Crystal  Symmetry  Theory  Remark  Result  measured
LiH  Fm-3m, cubic  revPBE  without LO-TO splitting  top optical phonon 554 cm-1  highest zone-centre phonon 592 cm⁻¹ (zone-centre TO phonon)
orthorhombic WTe2  -  PBEsol  -  volume 25.7 Å³/atom  -